Simulation summary

When AgSe2TaO7 [Cmcm] is calculated with MACE-MPA-0+D3(BJ) (machine-learned potential), the cell volume per atom is 14.3 A^3/atom. In experiments on it, the volume is 13.96 Å³/atom (293 K, diffraction).
We ran PET-OMat-S+D3(BJ) (machine-learned potential) on S2Sb6Se4Te3 [P-1, No. 2] (remark: doubtful: it relaxed to a cell whose proportions differ from the given one's by over 8%) and found that its cell volume per atom is 27.7 A^3/atom.
We ran PET-OMat-S (machine-learned potential) on Ga2In3Lu3Ni [P-62m, No. 189] and found that its cell volume per atom is 20.9 A^3/atom.
When CoIn5 [I4/mcm, No. 140] is calculated with PBEsol, the cell volume per atom is 21.3 A^3/atom.